- Nd₂O₂(CO₃) (neodymium dioxycarbonate) (Cmcm, No. 63): DFT-HSE06 HSE06 maximum zone-center phonon frequency without the non-analytical term correction 1604 cm^-1, HSE06 IIR of the most intense line 2072 km/mol per formula unit, total IR intensity per unit volume (HSE06) 65.13 km/mol per Å³, fraction of the total IR intensity in the strongest line (HSE06) 29 %, frequency ω of the mode with the highest IR intensity at the HSE06 level 1509 cm^-1
- Ag2HgSnSe2S2 (C2): DFT-HSE06 HSE06 maximum zone-center phonon frequency without the non-analytical term correction 326 cm^-1, HSE06 IIR of the most intense line 376 km/mol per formula unit, total IR intensity per unit volume (HSE06) 8.35 km/mol per Å³, fraction of the total IR intensity in the strongest line (HSE06) 21 %
- InAsTe (Pnma, No. 62): HSE06+D3 (remark: relaxed again to a volume 8% smaller than its try's) HSE06 maximum zone-center phonon frequency without the non-analytical term correction 259 cm^-1
- magnesium scandium chromium sulfide (Mg₂Sc₃CrS₈) (R3̄m, No. 166): DFT-HSE06 HSE06 maximum zone-center phonon frequency without the non-analytical term correction 382 cm^-1, HSE06 IIR of the most intense line 2057 km/mol per formula unit, total IR intensity per unit volume (HSE06) 26.79 km/mol per Å³, fraction of the total IR intensity in the strongest line (HSE06) 26 %, frequency ω of the mode with the highest IR intensity at the HSE06 level 259 cm^-1
- karrooite (MgTi2O5) (Cmcm): DFT-HSE06 HSE06 maximum zone-center phonon frequency without the non-analytical term correction 801 cm^-1, HSE06-calculated scattering efficiency S of the strongest Raman band above 50 cm⁻¹ 435.2 10⁻⁹ per cm and steradian, HSE06 Raman efficiency summed over all non-longitudinal modes above 50 cm⁻¹ 1968.7 10⁻⁹ per cm and steradian, HSE06 area fraction of the strongest peak in the Raman spectrum 22 %; vs experiment: highest zone-centre phonon 784 cm⁻¹ (at room temperature, by Raman spectroscopy, on a powder)
- LaTiOSe₂ (C2/m, No. 12): DFT-HSE06 HSE06 maximum zone-center phonon frequency without the non-analytical term correction 538 cm^-1, HSE06 IIR of the most intense line 1022 km/mol per formula unit, total IR intensity per unit volume (HSE06) 37.57 km/mol per Å³, fraction of the total IR intensity in the strongest line (HSE06) 28 %, frequency ω of the mode with the highest IR intensity at the HSE06 level 430 cm^-1
- Zr3SiO8 (I-42m): DFT-HSE06 HSE06 maximum zone-center phonon frequency without the non-analytical term correction 853 cm^-1, HSE06 IIR of the most intense line 4552 km/mol per formula unit, total IR intensity per unit volume (HSE06) 108.45 km/mol per Å³, fraction of the total IR intensity in the strongest line (HSE06) 33 %, frequency ω of the mode with the highest IR intensity at the HSE06 level 580 cm^-1
- barium chromium oxide (BaCr₂O₄) (Pmmn, No. 59): DFT-HSE06 HSE06 maximum zone-center phonon frequency without the non-analytical term correction 668 cm^-1, HSE06-calculated scattering efficiency S of the strongest Raman band above 50 cm⁻¹ 19.4 10⁻⁹ per cm and steradian, HSE06 Raman efficiency summed over all non-longitudinal modes above 50 cm⁻¹ 98.9 10⁻⁹ per cm and steradian, HSE06 area fraction of the strongest peak in the Raman spectrum 20 %, position of the strongest Raman peak (HSE06) 596 cm^-1